DFT results

When O at the N position (site 1 of 2) in B3N2P in P3m1 (25% O doping) is calculated with PBE, the DOS near EF (about ±0.4 eV) is 0.065 states/eV per atom.

We ran optB88-vdW on a neutral Se vacancy defect (site 1 of 5) in Pt3SSe5 in P3m1 (36-site supercell) and found that its DOS near EF (about ±0.4 eV) is 0.269 states/eV per atom.

When a neutral Si vacancy defect (next to 6 Co, 1 Cr and 6 Si) in CrCo3Si4 in R3 (32-site supercell) is calculated with PBEsol, the DOS near EF (about ±0.4 eV) is 0.852 states/eV per atom, the degree of spin polarisation around EF is -6.09 % and the maximum spin magnetic moment on a single atom is 1.251 μB.

When NbMoSe2S2 in P3m1 is calculated with PBE, the DOS near EF (about ±0.4 eV) is 0.386 states/eV per atom.

We ran PBE on TaSi3C3Sn in Pmm2 and found that its DOS near EF (about ±0.4 eV) is 0.335 states/eV per atom.

We ran PW91 on ordered W0.5Mo0.5Al5 in P312 and found that its DOS near EF (about ±0.4 eV) is 0.185 states/eV per atom.

We ran PBEsol on W at the Hf position in rock salt HfC (25% W doping) and found that its DOS near EF (about ±0.4 eV) is 0.286 states/eV per atom.

We ran r²SCAN on TlIn in R-3m and found that its DOS near EF (about ±0.4 eV) is 0.475 states/eV per atom.

We ran r²SCAN on Pt3Si2 in Cmcm and found that its DOS near EF (about ±0.4 eV) is 0.306 states/eV per atom.

When Si at the Al position in AgPdAl2 in Fm-3m (6.25% Si doping) is calculated with PBE, the DOS near EF (about ±0.4 eV) is 0.235 states/eV per atom.

When Zr10AlGaSn6 in P-31m is calculated with PBEsol, the DOS near EF (about ±0.4 eV) is 0.602 states/eV per atom.

When a neutral Te-on-Se antisite in ZrSeTe in P-6m2 (24-site supercell) is calculated with LDA, the DOS near EF (about ±0.4 eV) is 0.551 states/eV per atom.

We ran optB88-vdW on a neutral W vacancy defect (site 3 of 3) in TaW3Se8 in Pmm2 (24-site supercell) and found that its DOS near EF (about ±0.4 eV) is 0.271 states/eV per atom.

When Cu at the Ni position in NiAl2O4 in Fd-3m (1/4 substitution) is calculated with r²SCAN (remark: doubtful: the cells may differ in a second way, such as a distortion that only some of them made, so their differences needn't come from the stated change), the DOS near EF (about ±0.4 eV) is 0.189 states/eV per atom and the degree of spin polarisation around EF is -99.63 %.

When CsTiI3 in Pm-3m is calculated with PBEsol (remark: doubtful), the DOS near EF (about ±0.4 eV) is 0.711 states/eV per atom and the degree of spin polarisation around EF is 98.03 %.

When Au in Fm-3m is calculated with PW91, the DOS near EF (about ±0.4 eV) is 0.303 states/eV per atom, the arithmetic mean of the Voigt and Reuss shear moduli is 21.01 GPa, the VRH Young's modulus is 59.87 GPa, the elastic stiffness constant C11 is 145.0 GPa and the elastic stiffness constant C12 is 127.2 GPa. Experiment gives it a shear modulus of 27 GPa (fcc), a Young's modulus of 79 GPa, a C11 of 192.3 GPa (fcc, 298 K) and a C12 of 159 GPa (fcc).

When a Sn substitutional in rhombohedral Bi in R-3m (12.5% Sn doping) is calculated with PBEsol+SOC, the DOS near EF (about ±0.4 eV) is 0.434 states/eV per atom.

When V in Im-3m is calculated with PBEsol, the DOS near EF (about ±0.4 eV) is 1.574 states/eV per atom, the polarization-averaged intraband plasma energy is 8.431 eV and the direction-averaged resistivity scaling figure of merit (ρ0λ) is 3.366 10⁻¹⁶ Ω m². Measurements on V (Im-3m) find a plasma energy of 5.16 eV (Drude fit by eye to infrared optical constants).

When rutile IrO2 is calculated with PBE, the DOS near EF (about ±0.4 eV) is 0.492 states/eV per atom.

When a neutral Co vacancy in TiNbCo4 in F-43m (24-atom cell) is calculated with PBEsol, the DOS near EF (about ±0.4 eV) is 1.403 states/eV per atom.

We ran MS2 on Pd5InP in P4/mmm and found that its DOS near EF (about ±0.4 eV) is 0.195 states/eV per atom.

When ScHf4AlN2 in P-6m2 is calculated with PBEsol, the DOS near EF (about ±0.4 eV) is 0.645 states/eV per atom.

When a neutral Sb vacancy defect in Ga3PAsSb in P3m1 (24-site supercell) is calculated with PBEsol, the DOS near EF (about ±0.4 eV) is 0.122 states/eV per atom.

When a neutral Hf vacancy defect (site 1 of 2) in ordered Hf0.8Zr0.2N in R-3m (30-site supercell) is calculated with LAK, the DOS near EF (about ±0.4 eV) is 0.243 states/eV per atom.